Computed values

compound & symmetry & system & theory & remark & calculated energy band gap [eV] & observed \\
\hline
RbBaAs & F-43m & on the lattice of RbBaP & LDA & - & 0.8 & - \\
nickel copper antimonide (NiCuSb2) & P-3m1 & ε_biax = -1% in the (11-20) plane & HSE & - & 0.0 & - \\
Li3CoO4 & Cmmm & on the lattice of Li3IrO4 & HISS & - & 1.2 & - \\
Nb-Co-Ir compound Nb4Co3Ir & I4/mmm & -4.5% axial strain along [110] at fixed cross-section & r²SCAN & - & 0.0 & - \\
rubidium ruthenium oxide (Rb4RuO4) & C2/m & - & r²SCAN+rVV10 & - & 0.6 & - \\
calcium erbium sulfide (CaEr2S3) & P-3m1 & - & LDA & - & 0.0 & - \\
BMg3N3 & P63/mmc & ε_biax = -2% in the (0001) plane & r²SCAN & - & 2.1 & - \\
Ta-V-Ga compound TaVGa & Imma & - & HSE12s & - & 0.0 & - \\
BN & Fmm2 & - & LDA & - & 3.2 & BN (P63/mmc): optical gap = 5.96 eV (deep-UV photoluminescence) \\
CdMg2SeTe3Zn & Amm2 & - & vdW-DF3-opt1 & - & 0.6 & - \\
Au2ZnCl4 & I-4 & - & HSE & - & 2.2 & - \\
potassium lanthanum niobium oxide (KLa2NbO6) & C2/m & - & evGW0@r²SCAN & - & 5.9 & - \\
S3Se2TeTi3 & P3m1 & at the lattice parameters of Mo3S3Se2Te & rVV10+SOC & - & 0.0 & - \\
BeCN2 & I-4m2 & at a pressure of 10 GPa & evGW0@PBEsol & - & 6.1 & - \\
CaF2-type NiSi2 & - & ε_biax = +2% in the (001) plane & WC & - & 0.0 & - \\
lanthanum aluminum germanide (LaAlGe) & I41md & at the lattice parameters of LaNiGe & r²SCAN+rVV10 & - & 0.0 & unstrained LaAlGe (body-centred tetragonal, LaPtSi type, I41md): band gap = 0 eV (metallic, no gap) \\
manganese germanide (Mn3Ge) & I4/mmm & +1% biaxial (100) strain at constant perpendicular cell length & PBEsol+DMFT & not the ground state & 0.0 & unstrained Mn3Ge (phase not stated): band gap = 0 eV (a metal, no gap) \\
Pt2SeS & Fmmm & -0.75% uniaxial strain along [100] & LDA & - & 0.2 & - \\
MoS3Se5W3 & P3m1 & - & LDA & - & 0.5 & - \\
3R-S2W & - & sheared by +4.5% between the [11-20] and [0001] axes & DD-RSH-CAM & - & 1.8 & unstrained S2W (3R, R3m): optical gap = 2.07 eV \\
InO4V-V & - & at a pressure of 3 GPa & PBEsol+DMFT & - & 2.4 & - \\
MgAu2F8 & C2/m & -1.5% biaxial strain in the (001) plane & optB88-vdW & - & 1.7 & - \\
RbHBrI & Pm & - & DD-RSH-CAM & - & 6.6 & - \\
indium gallium phosphide (InGa6P7) & Imm2 & ε_biax = +2.4% in the (001) plane & HSE & - & 1.9 & - \\
potassium sodium titanium fluoride (KNaTiF6) & P312 & ε_biax = +3% in the (10-10) plane & HSE & - & 7.3 & - \\
silver copper antimonide (AgCuSb) & F-43m & ε_biax = -3% in the (001) plane & HSE & - & 0.0 & - \\
Ti2CuGe & P4/mmm & -0.5% biaxial strain in the (001) plane & HSE & - & 0.0 & - \\
Ca4Zn3HgAs4 & P1 & - & GGA-PBEsol & - & 0.4 & - \\
GaAl2B2N5 & Imm2 & - & SCAN & - & 3.3 & - \\
Ba2CaNb2O9Sr & P-3m1 & - & DD-RSH-CAM & - & 5.8 & - \\
Rb2AuBr & R-3m & - & revM11 & - & 7.1 & - \\
magnesium vanadium oxide (MgV2O6) & C2/m & ε_biax = +0.8% in the (001) plane & DD-r²SCANH & doubtful: this method may have relaxed the cell to another structure than the given one & 5.3 & - \\